DFT results

Calculations on Al1 C2 Ti1(10-10) (R-3m, no. 166) (5.3 Å thick film) with DFT-LDA yield a vacuum work function of 4.04 eV. With DFT (PBE), we obtain for Ge4 Nb1 Ti1(0 1 0) (Amm2, no. 38) (5.6 Å thick film) an avg. NN distance r_NN of 2.624 Å, a height difference between the highest and lowest nuclei in the film of 3.885 Å and a shortest interatomic distance of 2.551 Å. Calculations on a neutral Ta-on-Nb antisite (site 2 of 2) in TaNbN2 (Cm) (24-atom cell, from the pure elements) with DFT (PBE) yield an energy of formation of 0.05 eV. With DFT (PBE), we obtain for a neutral La vacancy in Ga6 La1 Pd1 (P4/mmm, no. 123) (32-atom supercell) a N(E) within ~0.4 eV of E_F of 0.341 states/eV per atom. Calculations on a sheet of FeS with DFT (PBE) yield a vacuum work function of 4.83 eV. With DFT (PBEsol), we obtain for Al1 As1 In1 Sb1(11-20) (P3m1, no. 156) (19.7 Å thick film) (remark: doubtful: it includes the strain energy of another functional's geometry) a surface energy of 0.51 J m-2. Calculations on Re1 S1 Te1(0 0 1) (F-43m, no. 216) (5.1 Å thick film) with DFT (PBE) yield a surface energy of 0.51 J m-2. With DFT (PBEsol), we obtain for B27 FeB(0 0 1) (5.9 Å thick film) a magnetic moment of 0.87 μ_B/atom. Calculations on a Co atom occupying a Ni lattice site (4-fold site) in As2 La1 Ni2 (Cmme, no. 67) (1 out of 12) with DFT (PBEsol) yield a substitutional energy of 0.39 eV. Calculations on Fe3 Mn2(1 0 0) (C2/m, no. 12) (10.4 Å thick film) with WC (remark: doubtful) yield a N(E) within ~0.2 eV of E_F of 1.610 states/eV per atom. With revPBE, we obtain for a freestanding sheet of B1 N1 (P-6m2, no. 187) (1 layer thick) a calculated energy gap of 4.62 eV. As measured, B1 N1 (P-6m2) has an optical gap of 6.1 eV (film, 1 layer, 10 K, deep-UV reflectance and photoluminescence). With r2SCAN meta-GGA, we obtain for the (100) surface of Ga5NP3As (Imm2) (3.8 Å film) an avg. NN distance r_NN of 2.176 Å, a height difference between the highest and lowest nuclei in the film of 6.126 Å and a shortest interatomic distance of 1.843 Å. Calculations on the neutral Ge self-interstitial in ordered Si0.5Ge0.5 (Iba2, no. 45) (Si-rich limit, 32-atom supercell) with PET-OMAD-S (machine-learned potential) yield an energy of formation of 2.33 eV. Calculations on Mo4 Nb1 S12 Zr1 (Cm, no. 8) with GFN1-xTB (tight binding) yield an incompressibility of 51 GPa. With RPBE, we obtain for the (001) surface of rock-salt YBi (Fm-3m) (9.5 Å film) (remark: doubtful: it includes the strain energy of another functional's geometry) a surface energy of 0.39 J m-2. With DFT (PBEsol), we obtain for C1 N1 Nb1 Ta1(11-20) (R3m, no. 160) (9.4 Å thick film) a N(E) within ~0.2 eV of E_F of 0.451 states/eV per atom. Calculations on ordered Ge0.5Si2.5N4 (Pm, no. 6) with HSE06@PBE yield a calculated largest gap near E_F of 5.599 eV and a calculated occupied-unoccupied gap of 5.599 eV. With SCC-DFTB (tight binding), we obtain for the (100) surface of Ag (C2/m) (5.9 Å film) a surface energy of 1.20 J m-2. Experiment gives Ag (Fm-3m) a mean surface energy of 1.14 J/m² (crystal-vapour). Calculations on an Al atom occupying a Si lattice site in willemite-II Si3N4 (I-43d, no. 220) (8.33% Al doping) with DFT-LDA yield a net μ_spin per cell of 1 μ_B and a maximum spin magnetic moment on a single atom of 0.098 μ_B. Calculations on Nb1 O8 Ta1 Y2 (C222, no. 21) with DFT (PBE) yield a heat of formation of -3.17 eV atom⁻¹. With PBE+D3(BJ), we obtain for Nb1 S1 Se3 W1 (Cm, no. 8) an average interlayer spacing of 6.157 Å. Calculations on Al1 C2 Cr4 Ga1 (P-6m2, no. 187) with LAK yield a N(E) within ~0.4 eV of E_F of 0.680 states/eV per atom. Calculations on the (11-20) surface of ZrTaN2 (P-6m2) (6.1 Å film) with DFT (PBE) yield a surface energy of 2.24 J m-2. With DFT (PBE), we obtain for the (110) surface of zinc-blende InP (F-43m) (12.5 Å film) a calculated energy gap of 1.14 eV. Measurements on bulk InP (zincblende, F-43m) find a band gap of 1.34 eV (298 K, direct).